r2SCAN run on GaAl3P3Sb (Cm) finished: volume = 23 Å3/atom
PET-OMat-S (machine-learned potential) run on W8Al3C (P422) finished: volume = 15 Å3/atom
PBEsol run on InAl3As2Sb2 (R3m), at 6 GPa (remark: without LO-TO splitting) finished: maximum zone-center phonon frequency (no LO-TO splitting) = 397 1/cm
MACE-MPA-0 (machine-learned potential) run on C15 LaPt2 (Fd-3m) finished: volume = 20 Å3/atom [measured: volume = 19.63 Å³/atom (diffraction)]
LDA run on KO3At (R3c) (remark: doubtful) finished: calculated band-gap energy = 0.0 eV
EAM (force field) run on CoCu7 (Fmmm) finished: B_0 = 134 GPa
PBEsol run on RuRh2Pt (I-4m2), [001] axis strained uniaxially by +0.5% finished: average DOS within approximately ±0.2 eV of the Fermi level = 1.179 states/eV per atom, ⟨v_F⟩ = 4.492 10⁵ m/s, E(ε) − E(0) = 0.351 meV atom⁻¹, uniaxial stress σ (positive in tension) = 1.710 GPa
SevenNet-0 (machine-learned potential) run on MgSrPdAg (R3m) finished: volume = 25 Å3/atom
HSE06 run on K2Li2TiSe4 (C222) finished: calculated band-gap energy = 2.7 eV
HSE12s run on LaAlCO (P63mc) finished: calculated band-gap energy = 2.0 eV
LDA (VWN) run on ScPt2Cu (I4/mmm) finished: average DOS within approximately ±0.2 eV of the Fermi level = 0.342 states/eV per atom, ⟨v_F⟩ = 6.195 10⁵ m/s
r2SCAN run on SrMgAgSn2 (I-4m2), [001] axis strained uniaxially by -3% finished: volume = 26 Å3/atom
PBEsol run on Mg2ZnCdPt2O8 (Imm2), [010] axis strained uniaxially by +1% finished: calculated band-gap energy = 1.0 eV
PBEsol run on MgMnCo2 (P4/mmm), -0.75% biaxial strain in the (001) plane finished: net magnetic moment μ = 0.8 μB per atom
MS2 run on NbNiSi (I4/mmm) (remark: doubtful: it includes the strain energy of another functional's geometry) finished: E_f = -0.6 eV per atom
r2SCAN run on TiMnTe4 (P-3m1), P = 1.5 GPa finished: average DOS within approximately ±0.2 eV of the Fermi level = 0.497 states/eV per atom, spin polarisation in the vicinity of the Fermi level = 49.75 %, maximum local spin moment = 3.564 Bohr magnetons
PBEsol run on Ta4NbVC3 (P3m1) finished: bulk resistivity at room temperature = 26 μΩ·cm
OFR2 run on BaYCu2Ge2 (P-3m1) (remark: doubtful: it includes the strain energy of another functional's geometry) finished: E_f = -0.6 eV per atom
HSE06 run on full-Heusler YPd2Sn, P = 10 GPa (remark: without LO-TO splitting) finished: maximum zone-center phonon frequency (no LO-TO splitting) = 195 1/cm
PET-OMat-S (machine-learned potential) run on NbRuIrCo (Pmmm), P = 1.5 GPa (remark: without LO-TO splitting) finished: maximum zone-center phonon frequency (no LO-TO splitting) = 207 1/cm
PBEsol run on CuSn2As3 (Cc) finished: B_0 = 63 GPa
LDA run on Fe3Ni3Sb2As (P-6) (remark: not the ground state) finished: net magnetic moment μ = 0.9 μB per atom
RPA@r2SCAN run on LaBiO2S (P3m1) (remark: doubtful: it includes the strain energy of another functional's geometry) finished: E_f = -2.2 eV per atom
PBEsol run on Cs3RbTe2 (P-4m2), (001)-plane biaxial strain: -0.75% (remark: without LO-TO splitting) finished: maximum zone-center phonon frequency (no LO-TO splitting) = 81 1/cm
MS2 run on NaLiIn2Se4 (I-4) (remark: doubtful: it includes the strain energy of another functional's geometry) finished: E_f = -0.9 eV per atom
HSEsol run on ZrAuAl (P63/mmc), [11-20] axis strained uniaxially by -1.5% finished: calculated band-gap energy = 0.0 eV
HSE06+D3(BJ) run on Pt4ZrS5Se5 (P3m1) finished: calculated direct gap E_g,dir = 1.209 eV
PBEsol run on W2Mo (Cmcm) finished: calculated band-gap energy = 0.0 eV
HISS run on SrAg5 (F-43m), at 2 GPa (remark: without LO-TO splitting) finished: maximum zone-center phonon frequency (no LO-TO splitting) = 217 1/cm
r2SCAN+rVV10 run on Zn5NiO6 (C2/m) finished: volume = 10 Å3/atom
r2SCAN+D3(BJ)-ATM run on Mg2CdHgZnS5 (Cm) (remark: doubtful) finished: directionally averaged hole effective mass (harmonic mean) = 0.546 m_0
HISS+SOC run on TaTiN (P4/nmm) finished: average DOS within approximately ±0.2 eV of the Fermi level = 0.379 states/eV per atom